Calculated properties

Formula; Symmetry; Case; Method; Remark; Result; experimental value
marcasite-type RuAs2; Pnnm; -1.5% uniaxial strain along [010]; GW (G₀W₀@PBE); -; computed energy gap 0.8 eV; unstrained RuAs2 (Pnnm): band gap = 0.69 eV (powder, temperature-dependent resistivity)
Hf2SrSnO6; Amm2; -; DFT-PBEsol; -; computed energy gap 3.4 eV; -
NiMnCoFe; Pmmm; -2% uniaxial strain along [100]; DFT-PBEsol; -; magnetic moment 1.0 μB per atom; unstrained NiMnCoFe (fcc, Fm-3m): saturation moment per atom = 0.19 μB (as-cast, not at 0 K)
ordered Al0.5Ga0.5CuO2; P-3m1; -; MACE-MPA-0 (machine-learned potential); -; bulk modulus K 151 GPa; -
ZrFeLiO4; Imma; -; DFT-r2SCAN; -; magnetic moment 0.0 μB per atom; -
Ca3NiReSe7; I4mm; at 3 GPa; DFT-PBEsol; -; "a-axis length 4.061 Å; unit-cell edge length c 31.22 Å; volumetric mass density 5.920 g cm⁻³; average distance from each atom to its closest neighbor 2.547 Å; shortest center-to-vertex distance in the Re coordination polyhedron 2.426 Å; longest center-to-vertex distance in the Re coordination polyhedron 2.443 Å"; -
TiS2; -; free-standing 2D crystal, on the lattice of TiSe2; DFT-HSE06; -; computed minimum direct band gap 1.363 eV; -
MoW2N3; P-6m2; +1% biaxial strain in the (0001) plane; PET-MAD-S 1.6 (machine-learned potential); -; lowest Γ-point phonon frequency excluding acoustic modes (imaginary reported as negative) 61.62 cm^-1; -
PbNiCoS4; Cm; -; DFT-PBEsol; -; mean atomic volume 19 Å3/atom; -
HfPbSr2O6; Pmm2; -; DFT-PBE; -; E_f -2.5 eV atom⁻¹; -
Ge2PbC3; P3m1; -2.25% uniaxial strain along [0001], other dimensions held; DFT-PBEsol; -; "mean density of states in a window of roughly ±0.2 eV centred on E_F 0.137 states/eV per atom; strain energy per atom 6.847 meV per atom; uniaxial stress σ (positive in tension) -6.696 GPa"; -
chalcopyrite MgSiN2; -; -0.8% uniaxial strain along [001]; DFT-HSE06; -; computed energy gap 4.7 eV; unstrained MgSiN2 (wurtzite-type superstructure, orthorhombic, Pna21): band gap = 5.6 eV (powder, X-ray absorption and emission spectroscopy)
Hf3N4; I-43d; -; rSCAN; -; computed minimum direct band gap 2.306 eV; Hf3N4 (cubic (c-Hf3N4), I-43d): band gap = 1.8 eV
Al4C2Si; R3m; -; PET-MAD-S 1.6 (machine-learned potential); doubtful: it relaxed to a cell whose proportions differ from the given one's by over 8%; "Voigt–Reuss–Hill shear modulus 33.98 GPa; polycrystalline Young's modulus (Hill) 91.82 GPa; elastic stiffness coefficient c11 165.9 GPa; elastic stiffness coefficient c12 56.84 GPa; elastic stiffness coefficient c13 71.96 GPa; elastic stiffness coefficient c33 197.8 GPa"; -
rock-salt NbC; Fm-3m; -; DFT-PBE; -; bulk modulus K 301 GPa; bulk modulus = 307 GPa (initial value from lattice parameter compression, shock-based marker pressure scale, high-pressure X-ray diffraction)
HfLa2N2Te2; P-6m2; -; DFT-PBE; -; mean atomic volume 23 Å3/atom; -
GaInO3; R-3; -; DFT-PBE; -; computed energy gap 1.5 eV; GaInO3 (β-Ga2O3 type, C2/m): band gap = 3.3 eV (approximate)
ordered Hf0.5Zr0.5O2; P21/c; -; DFT (LDA); -; computed energy gap 3.6 eV; -
ordered Hf0.5Zr0.5Mo0.5W0.5O4; P2; -; DFT-PBEsol; -; "mean density of states in a window of roughly ±0.4 eV centred on E_F 0.343 states/eV per atom; electron spin polarization in an energy window around E_F 36.17 %; largest local magnetic moment (spin contribution) 2.103 μ_B"; -
h-BN; -; -; DFT (LDA); -; E_f -1.5 eV atom⁻¹; formation enthalpy = -252.5 kJ/mol, or -1.308 eV/atom (hexagonal, 298 K)
PdRuCr6N2; P4/mmm; -; SevenNet-l3i5 (machine-learned potential); without LO-TO splitting; highest phonon wavenumber at q = 0 (without LO–TO splitting) 912 cm^-1; -
Ni3PtSi4; Pmc21; -; DFT-PBE; -; mean atomic volume 13 Å3/atom; -
perovskite TaKO3; -; started as P4/mbm; DFT-r2SCAN; -; mean atomic volume 13 Å3/atom; volume = 12.69 Å³/atom (298 K, diffraction)
YNbCu2Si4; P4mm; -; LAK; -; mean density of states in a window of roughly ±0.2 eV centred on E_F 0.293 states/eV per atom; -
ordered Hf0.25Ti0.75Si0.5Ge0.5; Pm; -2.25% biaxial strain in the (001) plane; DFT-PBEsol; -; mean atomic volume 15 Å3/atom; -
SiO2; P6222; +4.5% uniaxial strain along [1-100], other dimensions held; CHGNet 0.3.0 (machine-learned potential); -; "strain energy per atom 16.35 meV per atom; uniaxial stress σ (positive in tension) 8.246 GPa"; -
Ga3NPAs; P3m1; -; DFT (LDA); -; mean density of states in a window of roughly ±0.2 eV centred on E_F 0.089 states/eV per atom; -
PbHfCSn; Pmm2; -; PBE+D3(BJ); -; "volumetric mass density 9.252 g cm⁻³; average distance from each atom to its closest neighbor 2.366 Å; a-axis length 3.454 Å; b 3.625 Å; unit-cell edge length c 7.402 Å; mean bond length between the Hf site and its 2 nearest neighbours 2.125 Å"; -
Al2CTe; R3m; -1% uniaxial strain along [1-100]; DFT-PBEsol; -; mean atomic volume 19 Å3/atom; -
MoSeTe; -; sheet; DFT-PBEsol; without LO-TO splitting; highest phonon wavenumber at q = 0 (without LO–TO splitting) 327 cm^-1; -
ordered SnS0.5Se0.5; P4/mmm; on the lattice of Cd2SSe; DFT-PBEsol; -; lowest Γ-point phonon frequency excluding acoustic modes (imaginary reported as negative) 42.41 cm^-1; -
GaB5N4As2; P3m1; at 4 GPa; DFT-r2SCAN; doubtful; mean density of states in a window of roughly ±0.4 eV centred on E_F 0.099 states/eV per atom; -